Simulation summary

Formula	Symmetry	System	lab value	Theory	Remark	Result
rhombohedral Bi$_3$AlSe$_6$	R3m, rhombohedral	-	-	DD-r²SCANH+SOC	doubtful: the k-points may have missed a band edge, or a crossing of bands	calculated bandgap energy 0.48 eV
orthorhombic SrPbO$_2$	Pmmn, orthorhombic	in the SrSnO$_2$ lattice	-	DD-r²SCANH	-	calculated bandgap energy 2.77 eV
tetragonal SrHfPd$_2$	P4/mmm, tetragonal	-	-	RPA@r²SCAN	-	enthalpy of formation -0.61 eV per atom
trigonal In$_3$GaSb$_2$As$_6$	P3m1, trigonal	-	-	AM05	doubtful: it includes the strain energy of another functional's geometry	enthalpy of formation 0.00 eV per atom
tetragonal BaRhIrAl$_2$	I-4m2, tetragonal	in the BaRhIrSn$_2$ lattice	-	hybrid DFT (HSE06)	-	D(E) averaged from about 0.2 eV below to about 0.2 eV above E$_F$ 0.224 states/eV per atom
orthorhombic Ir$_5$Si	Cmmm, orthorhombic	in the Co$_5$Si lattice	-	vdW-DF-cx	-	calculated bandgap energy 0.00 eV
HfZn3Ga3	R-3m	on the lattice of VZn3Ga3	-	HSEsol	-	calculated bandgap energy 0.00 eV
tetragonal LiCd$_2$GaS$_4$	I-42m, tetragonal	+3% isotropic strain within the (001) plane	-	PET-OMat-S (machine-learned potential)	-	mean atomic volume 23.8 A^3/atom
anti-CdI2-type Ti$_2$O	-	applied [11-20]–[1-100] shear of +3%	-	HSE12s	without LO-TO splitting	maximum zone-center phonon frequency (no LO-TO splitting) 516 cm⁻¹
rhombohedral SnCl$_3$	R-3, rhombohedral	-	-	HISS	-	calculated bandgap energy 4.50 eV
cubic Nb$_2$FeMn	Fm-3m, cubic	-	-	DFT (r2SCAN)	-	D(E) averaged from about 0.2 eV below to about 0.2 eV above E$_F$ 0.711 states/eV per atom; mean carrier speed at the Fermi energy 3.349 10⁵ m/s; degree of spin polarisation around E$_F$ 40.02 %; largest on-site spin moment 1.827 μB
BaSrMnWO₆	F4̄3m	-	-	DFT (PBEsol)	doubtful: the cell and its end members may not have kept one structure	E$_{mix}$ (ref. Ba$_2$MnWO$_6$ and Sr$_2$MnWO$_6$, both Fm-3m) 12.58 meV atom⁻¹
CaAuZn2Si	I4mm	-2.4% uniaxial strain along [100]	-	HISS	-	mean atomic volume 18.7 A^3/atom
orthorhombic Sr$_2$CdSb$_2$	Cmc2$_1$, orthorhombic	uniaxial strain ∥ [001]: +1%	-	DFT (PBEsol)	-	total energy per atom referenced to zero strain 0.228 meV atom⁻¹; σ (uniaxial, tension positive) 0.228 GPa
tetragonal Y$_4$AsS$_3$	I4/mmm, tetragonal	-	-	DFT (r2SCAN)	-	mass density 4.962 g cm⁻³; average nearest-neighbor distance ⟨d$_{NN}$⟩ 2.799 Å; unit-cell parameter a 5.609 Å; lattice constant c 11.21 Å; mean bond length between the As site and its 6 nearest neighbours 2.806 Å
CdPb3Te4	Pmm2	on the lattice of CdHg3Te4	-	DFT (PBEsol)	-	D(E) averaged from about 0.2 eV below to about 0.2 eV above E$_F$ 0.462 states/eV per atom
RbIBr2	R-3m	-	-	DFT-LDA	-	calculated bandgap energy 1.59 eV
Zn6Se5S	P31m	-	-	r²SCAN+D3(BJ)	-	enthalpy of formation -0.85 eV per atom
cubic HfVW$_2$	F-43m, cubic	-	-	DFT-LDA	-	D(E) averaged from about 0.2 eV below to about 0.2 eV above E$_F$ 1.145 states/eV per atom; mean carrier speed at the Fermi energy 5.072 10⁵ m/s
triclinic SiCO$_4$	P1, triclinic	-	-	DFT (r2SCAN)	-	average ε$_∞$ 2.358; static refractive index n(0) averaged over directions 1.536
tetragonal BaIn$_2$Te$_4$	P4/nbm, tetragonal	-	-	DFT (r2SCAN)	-	frequency of the lowest Γ-point optical mode (negative values denote imaginary frequencies) 32.81 cm⁻¹; isotropic average of the lattice thermal conductivity tensor at room temperature 1.404 W/(m K); phonon thermal conductivity κ$_{ph}$ in the plane normal to c at room temperature 1.058 W/(m K); lattice thermal conductivity κ$_L$ along c at room temperature 2.097 W/(m K); average lattice thermal conductivity of the isotopically pure crystal at room temperature 1.414 W/(m K)
rhombohedral Ga$_3$B$_2$As$_5$	R3m, rhombohedral	-	-	SevenNet-l3i5 (machine-learned potential)	-	mean atomic volume 19.4 A^3/atom
Ga5AlAs4Sb2	Pmm2	on the lattice of Ga5AlP4Sb2	-	hybrid DFT (HSE06)	without LO-TO splitting	maximum zone-center phonon frequency (no LO-TO splitting) 387 cm⁻¹
trigonal TiSnPtSe$_6$	P3m1, trigonal	-	-	DFT (r2SCAN)	-	D(E) averaged from about 0.2 eV below to about 0.2 eV above E$_F$ 0.137 states/eV per atom
cubic KYRuH$_6$	F-43m, cubic	-	-	DFT (r2SCAN)	-	mean atomic volume 10.7 A^3/atom
orthorhombic BeCdSeTe	I2$_1$2$_1$2$_1$, orthorhombic	-	-	PET-OMAD-S (machine-learned potential)	without LO-TO splitting	maximum zone-center phonon frequency (no LO-TO splitting) 470 cm⁻¹
cubic LiCa$_4$Ga$_3$N$_6$	Im-3m, cubic	-	-	SevenNet-0 (machine-learned potential)	-	mean atomic volume 16.2 A^3/atom
orthorhombic MgYZn$_2$In	F222, orthorhombic	-	-	hybrid DFT (HSE06)	-	calculated bandgap energy 0.00 eV
orthorhombic NbV$_4$Ge	Cmmm, orthorhombic	-	-	DFT (PBEsol)	-	polycrystalline longitudinal elastic wave velocity v$_l$ 5.878 km s⁻¹; polycrystalline transverse sound velocity 2.507 km s⁻¹; elastic Debye temperature θ$_D$ 350.2 K
tetragonal KLi$_2$PS$_4$	I-42m, tetragonal	-	-	hybrid DFT (HSE06)	-	bulk modulus B$_0$ 30 GPa
La3In2	Immm	-3.6% biaxial strain in the (010) plane	-	hybrid DFT (HSE06)	-	mean atomic volume 30.9 A^3/atom
Ga2AlN3	I-4m2	at 7.5 GPa	Ga2AlN3 (alloy, P63mc): band gap 4.09 eV (film, photoluminescence peak)	hybrid DFT (HSE06)	-	calculated minimum direct band gap 4.037 eV